First-principles data

Task: estimate the SevenNet-0 (machine-learned potential) result for a neutral O vacancy in TiO2 [P6422] (27-atom cell, O-rich).
Answer: formation energy 6.21 eV

Q: What does r2SCAN give for Ga_Si (next to 3 Ni and 6 Pd) in trigonal PdNiSi [P31m] (1 in 9)?
A: The substitution energy is 0.32 eV.

Task: estimate the r2SCAN+rVV10 result for the (001) surface of Ti3Sn [Cmcm] (4.7 Å film).
Answer: mean density of states in a window of roughly ±0.2 eV centred on E_F 1.766 states/eV per atom

Q: What does LDA give for Ti substituting for Ta (site 2 of 2) in Ta2Nb2AsP3 [C2] (1 in 8)?
A: The substitution energy is -0.27 eV.

Task: estimate the SevenNet-l3i5 (machine-learned potential) result for tetragonal Sr₂NbTiO₆ [P4/mmm].
Answer: formation energy -2.95 eV/atom

Task: estimate the PBEsol result for ZrSnO4 [P21/c].
Answer: crystallographic density D_x 6.649 g/cc, average nearest-neighbour interatomic distance 2.072 Å, lattice parameter a 5.171 Å, lattice constant b 5.141 Å, length of lattice vector c 5.152 Å and angle β between the conventional lattice vectors a and c 92.53 deg

Q: What does PBEsol give for Ta_Hf (site 2 of 4) in monoclinic Hf₄TiC₂N₃ [Cm] (1 in 12)?
A: The substitution energy is 0.44 eV.

Q: What does PBE give for WTiO4 [P2/c]?
A: The mean density of states in a window of roughly ±0.4 eV centred on E_F is 0.348 states/eV per atom.

Q: What does PBEsol give for cubic TeSe₇ [Pm3̄m]?
A: The atomic volume is 22.9 Å³ per atom.

Q: What does PBEsol give for S_Se[0] in rhombohedral Cd₄SSeTe₂ [R3m] (32-atom cell, from the pure elements)?
A: The formation energy is -0.02 eV.

In the lab, Zr0.5Ti0.5O2 (orthorhombic, Pbcn) shows a density of 5.15 g/cm³ (theoretical density from unit cell).
Q: What does PBEsol give for monoclinic ordered Zr₀.₅Ti₀.₅O₂ [P2₁/m]?
A: The lattice parameter a is 6.194 Å, the lattice constant b is 3.849 Å, the length of lattice vector c is 9.369 Å, the crystallographic density D_x is 3.021 g/cc, the average nearest-neighbour interatomic distance is 1.887 Å and the angle β between the conventional lattice vectors a and c is 91.72 deg.

Task: estimate the r2SCAN result for rhombohedral Mg₄Sn₃SiN₈ [R3m].
Answer: formation energy -0.50 eV/atom

Q: What does LDA give for a (100) slab of monoclinic TiTaAl₄ [P2/m] (12.1 Å film)?
A: The surface energy γ is 1.97 J m-2.

Task: estimate the PBEsol result for orthorhombic TiVO₄ [Cmmm].
Answer: net spin moment 0.17 Bohr magnetons per atom

Q: What does PET-OMAD-S (machine-learned potential) give for Sr_Ca in trigonal CaZn₂Sb₂ [P3̄m1] (1 in 6)?
A: The substitution energy is -0.11 eV.

Q: What does HSE06@PBE give for a (100) slab of orthorhombic HfGeO₄ (hafnium germanate) [Cmmm] (13.1 Å film)?
A: The calculated minimum vertical band gap is 2.675 eV.

In the lab, SnO2 (rutile, P42/mnm) shows an ionisation energy of 8.5 eV.
Q: What does r2SCAN+rVV10 give for a (0001) slab of trigonal SnO₂ (tin dioxide) [P3₂21] (12.5 Å film)?
A: The ionization potential is 7.43 eV.

Q: What does PBE give for V_B[0] in orthorhombic LiBSTe [Pmm2] (32-atom cell)?
A: The mean density of states in a window of roughly ±0.4 eV centred on E_F is 0.135 states/eV per atom.

When ZnSnP2 (I-42d) is measured, the band gap is 1.45 eV (298 K).
Q: What does PBE0@PBE give for chalcopyrite zinc tin phosphide [I4̄2d]?
A: The calculated bandgap is 2.31 eV.

Q: What does PBE give for Pd_Rh in trigonal RhPt₂ [P3̄m1] (under +1.5% of biaxial strain in the (0001) plane ({111} on the underlying cubic axes), 25% Pd)?
A: The lattice parameter a is 2.819 Å, the length of lattice vector c is 6.720 Å, the mean dopant-site bond length (CN = 12) is 2.791 Å and the change in average atomic volume is 0.401 %.

Task: estimate the r2SCAN result for L12 FeCu3 [Pm-3m] (remark: not the ground state; doubtful).
Answer: mean density of states in a window of roughly ±0.4 eV centred on E_F 0.976 states/eV per atom and electron spin polarization in an energy window around E_F -71.94 %

Q: What does PBEsol give for a (100) slab of tetragonal PbBr₂ (lead bromide) [P4₂/mnm] (7.0 Å film)?
A: The ionization potential is 6.54 eV.

In experiments on bulk PbSeO3 (P21/m), the band gap is 3.17 eV.
Task: estimate the LDA result for a two-dimensional (2D) nanosheet of molybdomenite (lead selenite) (2 layers).
Answer: calculated minimum vertical band gap 3.070 eV

Q: What does PBE give for a (112̄0) slab of trigonal Nb₂CN [P3m1] (8.2 Å film)?
A: The calculated bandgap is 0.00 eV.